Computed values

- rhombohedral AcHClI (#160): r2SCAN+D3(BJ) volume 28.7 Å3/atom
- orthorhombic ZnMgSi (#59), periodic 2/2 multilayer: HSE06 volume 19.1 Å3/atom
- monoclinic ordered In0.5Ga0.5VO4 (#3), periodic 1/1 multilayer: BEEF-vdW volume 10.9 Å3/atom
- cubic perovskite AlLaO3: r2SCAN volume 10.8 Å3/atom [experiment: volume = 11.08 Å³/atom (diffraction)]
- PtIn2 (Fm-3m): r2SCAN volume 22.0 Å3/atom [experiment: volume = 21.37 Å³/atom (diffraction)]
- orthorhombic SnAg5 (#65): r2SCAN volume 18.3 Å3/atom
- orthorhombic CoMg2Ba (#63): MACE-MPA-0 (machine-learned potential) volume 26.4 Å3/atom
- rhombohedral Co2VSi3 (#160): r2SCAN volume 12.9 Å3/atom
- monoclinic SnCdPb2S4 (#10): r2SCAN volume 24.4 Å3/atom
- TaMoVCrC2 (Pm), 2 + 2 superlattice: r2SCAN volume 11.7 Å3/atom
- orthorhombic SnInAg6 (#67), periodic 2/2 multilayer: PET-OMat-S (machine-learned potential) volume 19.2 Å3/atom
- orthorhombic Ni2CoFeMn4 (#47), periodic 1/1 multilayer: PBEsol (remark: doubtful) volume 10.3 Å3/atom
- tetragonal NiCuRh8 (#129), periodic 2/2 multilayer: r2SCAN volume 13.3 Å3/atom
- B2 CoAl (Pm-3m): AM05 volume 11.2 Å3/atom
- monoclinic ordered TlAlPSb0.5As0.5 (#6), periodic 2/2 multilayer: r2SCAN volume 26.7 Å3/atom
- CrB-type NiB: PET-OMat-S (machine-learned potential) volume 8.0 Å3/atom [experiment: volume = 8.02 Å³/atom (diffraction)]
- hexagonal MoTaC2 (#187), periodic 4/4 multilayer: PBEsol volume 10.7 Å3/atom
- orthorhombic AuCsSeS (#26), periodic 2/2 multilayer: r2SCAN volume 31.2 Å3/atom
- orthorhombic PtNiCo2La2 (#51), periodic 1/1 multilayer: PET-OMat-S (machine-learned potential) volume 20.3 Å3/atom
- trigonal IrSeF (#156): r2SCAN+D3(BJ) volume 16.6 Å3/atom
- hexagonal ordered FrZn0.5Cd0.5As (#187), periodic 2/2 multilayer: PBEsol volume 33.0 Å3/atom
- orthorhombic InNb2TiMg2 (#38), periodic 1/1 multilayer: PET-OMat-S (machine-learned potential) volume 19.3 Å3/atom
- tetragonal NaKPo (#129): PBEsol volume 36.5 Å3/atom
- GaP (P42/mnm): HSE06 volume 21.5 Å3/atom [experiment: GaP (F-43m): volume = 20.24 Å³/atom (diffraction)]